AlGa$_2$InAs$_4$ (Pmm2)
functional: M08-HX
calculated smallest direct gap: 3.750 eV

BeZnGe2P2As2 (P1)
functional: HSEsol+SOC
longitudinal speed of sound in a polycrystal: 5.926 km/s
transverse speed of sound in a polycrystal: 3.531 km/s
elastic Debye temperature: 432.8 K

Hg$_2$CuBS$_4$ (I-4), -0.75% uniaxial strain parallel to [100]
functional: PET-OMat-S (machine-learned potential)
lowest optical phonon at the zone centre (negative if imaginary): 36.64 cm⁻¹

strontium pyrovanadate (C2/m)
functional: PBEsol
volume: 16 Å³ per atom
experimental value: Sr2V2O7 (P41): volume = 14.50 Å³/atom (diffraction)

AuTa (P4/nmm), +2.4% [100] uniaxial strain, lateral dimensions fixed
functional: HSE06
density of states within about 0.2 eV of the Fermi level: 0.624 states/eV per atom
mean Fermi velocity: 5.258 10⁵ m/s
energy relative to the unstrained cell: 8.637 meV/atom
uniaxial stress, positive in tension: 5.057 GPa

TlMgO$_6$Cl (P312)
functional: MACE-MPA-0 (machine-learned potential)
elastic constant C11: 84.53 GPa
elastic constant C12: 142.1 GPa
elastic constant C13: 35.01 GPa
elastic constant C33: 109.3 GPa
elastic constant C44: -51.99 GPa

Sn$_3$Si$_2$C$_3$ (Fmm2)
functional: BEEF-vdW
density of states within about 0.2 eV of the Fermi level: 0.499 states/eV per atom

Bi$_2$STeCl$_2$ (P3m1), +2% [0001] uniaxial strain, lateral dimensions fixed
functional: r2SCAN+D3(BJ)
calculated smallest direct gap: 1.341 eV

Al2In (C2/m)
functional: PET-OMat-S (machine-learned potential)
bulk modulus: 47 GPa

CoTi$_5$ (P4/mmm)
functional: r²SCAN
energy of formation: -0.1 eV per atom

SnMgPd (F-43m)
functional: HSE03
lowest optical phonon at the zone centre (negative if imaginary): 150.6 cm⁻¹

Pd$_4$Zr$_3$Sb$_4$ (I-42m)
functional: PBEsol
volume: 22 Å³ per atom

SnSrC (P4/nmm), in the unit cell of SrSnN
functional: r²SCAN
resistivity from phonons at 300 K (in the basal plane): 31.77 μΩ cm
resistivity from phonons at 300 K (along c): 33.75 μΩ cm
electron-phonon coupling constant λ: 0.184
electrons' mean free path at 300 K: 10.94 nm

ordered SrSe$_{0.5}$S$_{2.5}$ (P1)
functional: HSE06
calculated band gap: 1.8 eV

Sr2ScNbO6 (R-3)
functional: HSE06
volume: 13 Å³ per atom

CaPtAs2O8 (C2/m), +2% biaxial strain in the (001) plane
functional: HSE06
volume: 13 Å³ per atom